Simulation summary

At the HISS+SOC level, a (110) film of Zr4NbPd3 (about 7 Å thick, with Ni for the outermost Pd) shows a calculated band gap of 0.00 eV.
At the HSE06 level, NaAg3ZrSeS3 (R3m, #160) shows a bulk modulus of 31 GPa.
At the PET-MAD-S 1.6 (machine-learned potential) level, K2NbCl2Br4 (C2/m) shows a formation energy of -1.69 eV/atom.
At the HSE06+D3 level, FeTaNbS6 (P1) shows a bulk modulus of 45 GPa.
At the MACE-MPA-0+D3(BJ) (machine-learned potential) level, a V(S) (q = 0) center (site 1 of 5) in HgZn6S5Se2 (R3m, #160) (42-site supercell, all Δμ = 0 relative to the elemental phases) shows a formation energy of 3.96 eV.
According to r2SCAN+D3(BJ), Ta4Nb3VC8 (P2/m, #10) has a density of states within about 0.4 eV of the Fermi level of 0.354 states/eV per atom.
According to PBEsol, the (001) facet of MgAl2GeO6 (C2/c, #15) (10.0 Å thick) has a surface energy of 1.08 J/m2.
According to HSE06, Au2CuAg3In8 (P1, #1) has a calculated band gap of 0.00 eV.
According to HSE06, an O(i) (q = 0) center in Si6CGe5 (C222, #21) (24-site supercell) has a calculated widest gap near the Fermi level of 0.840 eV and a calculated gap between filled and empty levels of 0.840 eV.
At the Tersoff (force field) level, SiGe2 (C2221) shows a volume of 20.5 Å³/atom.
According to r2SCAN, La2Al2Ge (Cmcm, #63) has a volume of 25.9 Å³/atom.
At the HSE06 level, the (10-10) facet of LuRhSn (P-62m, #189) (19.5 Å thick) shows a calculated band gap of 0.00 eV.
According to HISS, the (110) facet of orthorhombic platinum monosilicide (Pnma, #62) (4.5 Å thick) (remark: doubtful) has a density of states within about 0.2 eV of the Fermi level of 0.302 states/eV per atom.
At the PET-OMAD-S (machine-learned potential) level, P2-sodium cobalt oxide (P6_3/mmc, #194) shows a volume of 9.3 Å³/atom.
According to HSE12, a V(Mg) (q = 0) center in Ba5Sr5Mg2 (C2/m, #12) (36-site supercell) has a density of states within about 0.4 eV of the Fermi level of 1.073 states/eV per atom.
At the SOGGA level, an Al(Ge) center (site 1 of 3) in La2Ni3PtGe4 (C222, #21) (on 1 of 12 sublattice sites) (remark: doubtful: it includes the strain energy of another functional's geometry) shows a substitution energy of 0.32 eV.
At the HSE06 level, Pt substituting for Cd in CdSiP2 (I-42d) (1 in 10) shows a calculated widest gap near the Fermi level of 1.150 eV and a calculated gap between filled and empty levels of 1.150 eV. Measurements on undoped CdSiP2 (chalcopyrite, I-42d) find a band gap of 2.34 eV (single crystal, 300 K, optical absorption edge).
At the HSE06 level, the (001) facet of BaSO4 (barium sulphate) (Pnma, #62) (7.1 Å thick) shows a calculated smallest direct gap of 6.776 eV.
According to HSE06, a V(Ti) (q = 0) center (15-fold site) in Ti10CuSb5 (C2, #5) (32-site supercell) has a density of states within about 0.4 eV of the Fermi level of 0.600 states/eV per atom.
At the PET-OMAD-S (machine-learned potential) level, the (010) surface of Rb2AgTaS4 (Fddd) (13.5 Å film) shows a surface energy of 0.21 J/m2.
At the PBEsol level, A15 Nb3Te shows a formation energy of -0.26 eV/atom.
According to PBEsol, Ta3TiP4 (C2, #5) has a density of states within about 0.4 eV of the Fermi level of 0.499 states/eV per atom and an energy of mixing from TiP and TaP in the I41md structure of 1.178 meV/atom.
According to HLE16, CaHOF (Pmn21) has a calculated band gap of 7.52 eV.
According to HSE06, the (001) facet of Sr3Au4Cu2 (C2/m, #12) (8.4 Å thick) (remark: doubtful: it includes the strain energy of another functional's geometry) has a surface energy of 0.56 J/m2.
At the HSE06 level, a V(Ga) (q = 0) center in Pb3Ga3Ge2SbO14 (P321, #150) (46-site supercell) shows a mean outward shift of the defect site's first shell of neighbours of 0.280 Å and a largest shift of a host atom of 1.156 Å.
At the rVV10 level, Ti2SiAsTe2 (P-4m2) shows a volume of 21.8 Å³/atom.
At the r2SCAN level, SiGeC3 (Cm, #8) shows a formation energy of 0.39 eV/atom.
At the HSEsol level, Ga5P2Sb3 (Imm2, #44) shows a calculated band gap of 0.75 eV. In experiments on GaP0.40Sb0.60 (alloy, zinc blende, F-43m), the band gap is 1.04 eV (film, 300 K, spectroscopic ellipsometry).
At the r2SCAN level, the (010) facet of Sc4STe5 (C2/m, #12) (7.8 Å thick) shows an ionization energy of 4.91 eV.
At the PBEsol level, YFeCrSi2 (I-4m2) shows a lowest optical phonon at the zone centre (negative if imaginary) of 167.5 cm⁻¹.
At the PBEsol level, PbGe4SeSTe3 (Cm, #8) shows a formation energy of -0.20 eV/atom.
At the r2SCAN level, AuCu4Mg3Zn (Fmm2, #42) shows a density of states within about 0.4 eV of the Fermi level of 0.281 states/eV per atom and an energy of mixing from AuCu4Zn4 and AuCu4Mg4 in the I4/mmm structure of -9.291 meV/atom.